Calculations on Ta5NbV2C8 [P2/m, monoclinic] (uniaxial [100] strain of +0.5%) with PBE yield an electronic density of states near the Fermi level (within about 0.4 eV) of 0.394 states/eV per atom, a total energy per atom referenced to zero strain of 0.415 meV per atom and a longitudinal stress in uniaxial tension (+) or compression (−) of 2.530 GPa.

Calculations on Al4ZrC4 [P-3m1] with r²SCAN yield an electronic density of states near the Fermi level (within about 0.4 eV) of 0.106 states/eV per atom.

Calculations on Ru2CoIrSi8 [R3m] (at 3 GPa) with PBE yield an electronic density of states near the Fermi level (within about 0.4 eV) of 0.402 states/eV per atom.

Calculations on W2MoReS8 [P3m1, trigonal] (-2.4% biaxial strain in (0001), no Poisson relaxation) with GFN1-xTB (tight binding) (remark: doubtful: it relaxed to a cell whose proportions differ from the given one's by over 8%) yield an electronic density of states near the Fermi level (within about 0.4 eV) of 0.246 states/eV per atom, a total energy per atom referenced to zero strain of 14.18 meV per atom and a mean in-plane stress σ∥ (positive = tensile) of -5.461 GPa.

Calculations on ZrFe4Al8 [I4/mmm, tetragonal] (alternating spin-up and spin-down (101) planes) with LAK yield an electronic density of states near the Fermi level (within about 0.4 eV) of 0.598 states/eV per atom and a largest on-site spin moment of 1.924 Bohr magnetons.

Calculations on Ti6AlSiC4 [P-6m2, hexagonal] (+2% equibiaxial strain in (0001)) with r2SCAN+D3(BJ)-ATM (remark: doubtful: the average over energy may be far from the value at the Fermi level itself, and can even change the other way) yield an electronic density of states near the Fermi level (within about 0.4 eV) of 0.299 states/eV per atom.

Calculations on C14 Laves phase NbFe2 (+2% equibiaxial strain in (0001)) with r²SCAN yield an electronic density of states near the Fermi level (within about 0.4 eV) of 0.944 states/eV per atom, an electron spin polarization in an energy window around EF of 27.26 % and a largest on-site spin moment of 2.491 Bohr magnetons.

Calculations on CuMnO2 [P4/mmm, tetragonal] with PBEsol yield an electronic density of states near the Fermi level (within about 0.4 eV) of 0.344 states/eV per atom and a largest on-site spin moment of 3.704 Bohr magnetons. Experimentally, CuMnO2 (triclinic, magnetically ordered, P-1) has an ordered moment of 3.05 μB (powder, for Mn, earlier neutron diffraction).